DFT results

rev-vdW-DF2 run on ordered Sc0.5Ga0.5N (#166) finished: bulk modulus = 204 GPa
MACE-MPA-0 (machine-learned potential) run on MgSO4 (#82) finished: mean atomic volume = 17.9 Å^3/atom [experimental value: MgSO4 (Pnma): volume = 11.35 Å³/atom (293 K, diffraction)]
DFT-PBE run on Pt2Cu3 (#166) finished: D(E) averaged from about 0.2 eV below to about 0.2 eV above EF = 0.482 states/eV per atom
DFT-PBEsol run on ordered Ga0.25Al0.75As (#38) (remark: without LO-TO splitting) finished: highest Γ-point phonon frequency = 376 cm^-1